Compound	Symmetry	Functional	Remark	Result	measured
Ag6Mo10O33	P-1	PBE+D3	-	formation energy per atom -1.6 eV per atom	-
kyawthuite (bismuth antimonate)	No. 15	BEEF-vdW	-	unit cell dimension a 12.202 angstrom; length of lattice vector b 5.003 angstrom; c-axis length 5.638 angstrom; angle between the a and c axes 104.49 degrees	b = 4.889 Å (powder XRD, on the paper's own axes)
CeOs4P12	Im-3	revPBE	-	spin moment per Ce atom 0.00 μ_B	-
calcite-type zinc carbonate	-	B3LYP	-	calculated E_g 5.9 eV	-
monoclinic Li3NiCoMnO6	No. 5	DFT-PBE	without LO-TO splitting	highest phonon wavenumber at q = 0 (without LO–TO splitting) 564 cm⁻¹	-
orthorhombic CsGeB3O7	No. 33	r²SCAN+D3	-	unit cell dimension a 9.538 angstrom; length of lattice vector b 9.729 angstrom; c-axis length 6.998 angstrom	a = 9.542, b = 9.823, c = 7.009 Å (293 K, diffraction, on the paper's own axes)
cotunnite-type calcium hydride	No. 62	B3LYP	-	unit cell dimension a 5.950 angstrom; length of lattice vector b 3.577 angstrom; c-axis length 6.802 angstrom	a = 5.97, b = 3.602, c = 6.834 Å (150 K, diffraction, on the paper's own axes)
alpha-dysprosium	-	AM05	-	unit cell dimension a 3.555 angstrom; c-axis length 5.550 angstrom	a = 3.59, c = 5.646 Å (hcp)